Calculated properties

When TiCrNiAl (space group F-43m, cubic) (-1.2% uniaxial strain parallel to [001]) is calculated with AM05, the magnetization M is 0.27 Bohr magnetons per atom.

When Pt<sub>3</sub>Ag (space group I4/mmm, tetragonal) is calculated with HISS, the theoretical band gap E<sub>g</sub> is 0.00 eV.

When CuZn2GaTe4 (space group I-42m) (-0.8% biaxial strain in the (100) plane) is calculated with AM05, the strain-induced change in total energy is 0.819 meV/atom and the average in-plane stress (tensile positive) is -0.588 GPa.

We ran DFT-r2SCAN on BeLiVO<sub>4</sub> (space group I-4, tetragonal) and found that its V/N is 11.0 A^3/atom.

We ran DFT-PBEsol on Zr<sub>2</sub>N<sub>2</sub>O (space group I4/mmm, tetragonal) ((001) biaxial strain, ε = +0.8%) and found that its strain-induced change in total energy is 1.350 meV/atom and its average in-plane stress (tensile positive) is 1.589 GPa.

When LiBiS2 (space group R-3m) (+1.5% biaxial strain in the (0001) plane) is calculated with DFT-r2SCAN, the length of lattice vector a is 4.017 Å, the lattice constant c is 18.73 Å, the ρ<sub>calc</sub> is 5.330 g cm⁻³, the mean NN distance is 2.776 Å, the shortest center-to-vertex distance in the S coordination polyhedron is 2.756 Å and the maximum first-shell S–neighbour separation r<sub>max</sub> is 2.837 Å.

When aluminum niobate (AlNbO<sub>4</sub>) (space group I4<sub>1</sub>md, tetragonal) (applied [001]–[100] shear of +2.25%) is calculated with DFT-HSE06 (remark: without LO-TO splitting), the highest phonon wavenumber at q = 0 (without LO–TO splitting) is 881 cm⁻¹.

When ordered MgSnSe<sub>1.5</sub>Te<sub>0.5</sub> (space group Cm, monoclinic) is calculated with DFT-PBEsol (remark: without LO-TO splitting), the highest phonon wavenumber at q = 0 (without LO–TO splitting) is 235 cm⁻¹.

We ran DFT-PBEsol on ZnZrF6 (space group R-3) (+1.6% uniaxial strain along [0001], other dimensions held) and found that its ε<sub>s</sub> is 7.2.

We ran DFT-HSE06 on beta-Cu2HgI4 (space group I-42m) and found that its highest Γ-point phonon frequency of the simulation cell is 126.1 cm⁻¹.

When aluminum sulfide (Al<sub>2</sub>S<sub>3</sub>) (space group C2/m, monoclinic) is calculated with DFT-HSE06, the V/N is 17.9 A^3/atom.

We ran r2SCAN+D3(BJ)-ATM on CaO2 (space group Pna21) (-3% biaxial strain in the (001) plane) and found that its theoretical smallest valence-to-conduction band gap at the same k-point is 4.253 eV.

We ran vdW-DF-cx on TaW<sub>2</sub>N<sub>3</sub> (space group P6<sub>3</sub>mc, hexagonal) (remark: doubtful: it includes the strain energy of another functional's geometry) and found that its heat of formation is -0.39 eV/atom.

We ran DFT-HSE06 on palladosilicide (palladium silicide) and found that its heat of formation is -0.87 eV/atom. Experimentally, it has a formation enthalpy of -240 kJ/mol (298 K).

We ran MACE-MPA-0 (machine-learned potential) on AgPbF6 (space group P-1) (on the lattice of AgSnF6) (remark: without LO-TO splitting) and found that its highest phonon wavenumber at q = 0 (without LO–TO splitting) is 477 cm⁻¹.

When CoPt3Ni4 (space group P4/mmm) is calculated with DFT-HSE06 (remark: doubtful: it relaxed to a cell whose proportions differ from the given one's by over 8%), the magnetization M is 0.93 Bohr magnetons per atom.

We ran r2SCAN+SOC on wolframite-type ScNbO4 (space group P2/c) and found that its theoretical band gap E<sub>g</sub> is 3.99 eV. When it is measured, the optical gap is 4.8 eV (from a fit with excitons, not a Tauc plot, at room temperature, by diffuse reflectance, on a powder).

We ran TPSS on GaB<sub>3</sub>N<sub>4</sub> (space group P-43m, cubic) and found that its directional harmonic mean hole mass ⟨1/m<sub>h</sub>*⟩⁻¹ is 0.668 m_e and its excess enthalpy over a mechanical mixture of F-43m BN and F-43m GaN is 343.4 meV/atom.

We ran PET-OMAD-S (machine-learned potential) on yttrium sulfide (Y<sub>2</sub>S<sub>3</sub>) (space group Fddd, orthorhombic) and found that its V/N is 25.1 A^3/atom. In the lab, Y2S3 (P21/m) shows a volume of 23.57 Å³/atom (293 K, diffraction).

We ran DFT-PBEsol on NaLi<sub>2</sub>ScP<sub>2</sub> (space group P-3m1, trigonal) and found that its heat of formation is -0.85 eV/atom.

We ran DFT-PBEsol on NaTaAs<sub>2</sub> (space group I-42d, tetragonal) and found that its effective mass of electrons is 0.87 m_e.

When Ag<sub>3</sub>TiF<sub>7</sub> (space group R3m, rhombohedral) is calculated with DFT-PBEsol, the ε<sub>s</sub> is 11.0.

We ran DFT-PBEsol on LaTiAlGe<sub>2</sub> (space group I-4m2, tetragonal) and found that its elastic modulus C<sub>44</sub> is 45.02 GPa, its direction-averaged Drude plasma frequency is 2.059 eV, its Drude ħω_p (ab-plane component) is 1.950 eV, its Drude ħω_p (c-axis component) is 2.262 eV, its mean ρ<sub>0</sub> × λ over crystal directions is 33.61 10⁻¹⁶ Ω m² and its basal-plane resistivity scaling figure of merit (ρ<sub>0λ</sub>) is 36.10 10⁻¹⁶ Ω m².

We ran WC on ordered AgAl<sub>0.5</sub>Ga<sub>0.5</sub>S<sub>2</sub> (space group I-4, tetragonal) and found that its heat of formation is -0.66 eV/atom.

When PdAuZn (space group I4mm, tetragonal) is calculated with r2SCAN-L, the V/N is 15.6 A^3/atom.

We ran DFT-r2SCAN on TiNiAgAl (space group F-43m, cubic) (pressurized to 8 GPa) and found that its V/N is 13.8 A^3/atom.

We ran DFT-r2SCAN on Ta<sub>4</sub>Nb<sub>3</sub> (space group P6/mmm, hexagonal) (remark: without LO-TO splitting) and found that its highest phonon wavenumber at q = 0 (without LO–TO splitting) is 323 cm⁻¹.

We ran DFT-r2SCAN on Cu<sub>2</sub>GaZn<sub>3</sub> (space group P-4m2, tetragonal) and found that its heat of formation is 0.03 eV/atom.

We ran DFT-PBEsol on Ti2WCu (space group P4/mmm) (remark: without LO-TO splitting) and found that its highest phonon wavenumber at q = 0 (without LO–TO splitting) is 297 cm⁻¹.

When MgCd<sub>6</sub>O<sub>7</sub> (space group Imm2, orthorhombic) is calculated with DFT-PBEsol, the B<sub>0</sub> is 106 GPa.

When TaCrSiC<sub>3</sub> (space group P3m1, trigonal) (at the lattice parameters of TaMoSiC<sub>3</sub>) is calculated with LAK, the DOS near E<sub>F</sub> (about ±0.2 eV) is 0.284 states/eV per atom, the spin polarization ratio near the Fermi energy is -35.30 % and the largest on-site spin moment is 2.587 Bohr magnetons.

We ran DFT-PBEsol on W<sub>5</sub>Mo<sub>4</sub> (space group I4/mmm, tetragonal) (pressurized to 2.5 GPa) and found that its DOS near E<sub>F</sub> (about ±0.2 eV) is 0.513 states/eV per atom.